Simulation summary

MnCoPd2 intermetallic (space group Pmmm), under uniaxial strain of +1% in the [001] direction by AM05 → average volume per atom 13.4 A^3/atom
CoWP (space group Pnma), +1.2% shear strain between [010] and [001] by WC → computed bandgap energy 0.00 eV
Al6PAs2Sb3 (space group Pm) by DFT-PBEsol → average distance from the Al site to its 4 nearest neighbors 2.549 Å
hexagonal lanthanum bromide by DFT-PBE (remark: without LO-TO splitting) → ω_max(Γ) 149 cm-1
indium aluminum sulfide (InAlS3) (space group Cm), under uniaxial strain of -2% in the [010] direction by CHGNet 0.3.0+D3(BJ) (machine-learned potential) → E(ε) − E(0) 1.298 meV/atom, σ (uniaxial, tension positive) -1.057 GPa
hafnium zirconium tin sulfide (HfZrSn4S12), ultrathin sheet, uniaxial Δa/a_0 = +4% at fixed transverse dimensions, with a the shortest lattice vector by LAK → electron affinity 5.56 eV
TaRe (space group Cmmm), +1% uniaxial strain along [010], other dimensions held by DFT (LDA) (remark: without LO-TO splitting) → ω_max(Γ) 207 cm-1
tin carbide (Sn6C) (space group P-31c), lattice parameters set to Sn6O values by rev-vdW-DF2 → computed bandgap energy 0.00 eV
Ga4TeSe2S (space group P3m1) by PBE+D4 (remark: doubtful: it includes the strain energy of another functional's geometry) → heat of formation -0.49 eV atom⁻¹
L12 PtNi3 (space group Pm-3m) by DFT-PBE → average volume per atom 12.2 A^3/atom
lithium lanthanum copper oxide (LiLa4CuO8) (space group Cmmm), under uniaxial strain of +1.6% in the [100] direction by DFT (LDA) → average volume per atom 12.5 A^3/atom [lab value: unstrained LiLa4CuO8 (Cmmm): volume = 12.96 Å³/atom (diffraction)]
BiSbCr2O6 (space group R3) by DFT-PBE → average volume per atom 12.9 A^3/atom